DFT results

- SnSi5Ge6 (P-4m2): PET-OMAD-S (machine-learned potential) formation energy 0.04 eV/atom
- europium sulfide (Fm-3m, No. 225): MACE-MPA-0 (machine-learned potential) formation energy -2.17 eV/atom [experimental value: formation enthalpy -106.7 kcal/mol, or -2.313 eV/atom (298 K)]
- hcp platinum: PBE+rVV10L volume 15.6 Å³/atom [experimental value: Pt (Fm-3m): volume 15.08 Å³/atom (diffraction)]
- hafnium oxide (Pca2_1, No. 29), +1% isotropic strain within the (001) plane: SevenNet-0 (machine-learned potential) energy relative to the unstrained cell 2.960 meV/atom, mean in-plane stress, positive in tension 4.133 GPa
- Zn2CaLi (F-43m, No. 216): PW91 density of states within about 0.2 eV of the Fermi level 0.601 states/eV per atom, mean Fermi velocity 4.403 10⁵ m/s
- LiAgH2O2 (Pm, No. 6), 12 GPa: PBEsol longest distance from Li to its first shell of neighbours 1.880 Å, change in volume -18.59 %
- Hf3ZrO8 (P-4m2), +0.8% biaxial strain in the (100) plane: AM05 (remark: doubtful) hole mass (harmonic mean over directions) 1.157 m_e
- t-lanthanum niobate: SevenNet-l3i5 (machine-learned potential) formation energy -3.10 eV/atom
- ScSrLi3Te4 (P-43m, No. 215): PBE bulk modulus 29 GPa
- Ti4Si3Ge (P2/m, No. 10): PET-OMat-S (machine-learned potential) lowest optical phonon at the zone centre (negative if imaginary) 81.41 cm⁻¹
- Ti3Co3Ge2Si (P-6), -1.5% biaxial strain in the (10-10) plane: PBEsol computed band gap 0.00 eV
- Re4S5SeTe2 (P3m1, No. 156), 2 GPa: PBE+D3(BJ) (remark: doubtful: a label or description may not fit the structure that was computed) mean distance from the Re site to its first shell of neighbours 2.401 Å